DFT results

Ba2Pt4Ge3As (space group P-4m2, no. 115) by DFT (r2SCAN) => volume 21.0 Å³ per atom
CaBiVO5 (space group P2_1/c, no. 14) by DFT (r2SCAN) => distance to the next valence band 0.00 eV
Ag9AlS6 (space group P1, no. 1) by r²SCAN shifted to the HSE06 gap => theoretical onset above band gap 0.09 eV, onset of direct absorption at 10 per μm 2.44 eV, direct absorption at 589 nm 7.4 per μm, efficiency of an ideal solar cell 0.5 μm thick by direct absorption 28.5 %
InAlSe3 (space group P6_1, no. 169) by r²SCAN+rVV10 => mean electron effective mass 0.63 electron masses
Na3BrCl2 (space group P-3m1, no. 164) by DFT (r2SCAN) => mean Bader charge (Na) 0.88 e, mean Bader charge (Br) -0.87 e, mean Bader charge (Cl) -0.89 e
MgNiSn2 (space group Cmmm) by DFT (r2SCAN) => interband ε2 (3 eV) 20, interband ε2 (5 eV) 5.9
HfV2 (space group I4/mmm) by DFT (r2SCAN) => field gradient Vzz (Hf) 7.23 ×10²¹ V/m², field gradient's asymmetry (Hf) 0.51, quadrupole coupling size (Hf) 589 MHz, highest NQR line (Hf) 123 MHz, field gradient Vzz (V) 1.02 ×10²¹ V/m², field gradient's asymmetry (V) 0.28
Hf2TiRh3 (space group P-3m1, no. 164) by DFT (r2SCAN) => formation energy -0.82 eV per atom
C4H14Cl4N2Pd (space group P2_1/c, no. 14) by r²SCAN+rVV10 => volume 10.2 Å³ per atom [lab value: volume 10.59 Å³/atom (293 K, diffraction)]
Ta4FeB (space group P4/mcc, no. 124) by r²SCAN+SOC => magnetic anisotropy constant -8.94 MJ/m³, magnetic anisotropy energy -4.9 meV per magnetic atom
TiBr2 (titanium dibromide) (space group P-3m1, no. 164) by r²SCAN+U+rVV10 => field gradient Vzz (Ti) 4.47 ×10²¹ V/m², field gradient's asymmetry (Ti) 0.35, quadrupole coupling size (Ti) 26.7 MHz, highest NQR line (Ti) 5.65 MHz, field gradient Vzz (Br) 0.90 ×10²¹ V/m², field gradient's asymmetry (Br) 0.99
Rb3Sr2UTe6 (space group C2/m) by r²SCAN+rVV10 => formation energy -1.46 eV per atom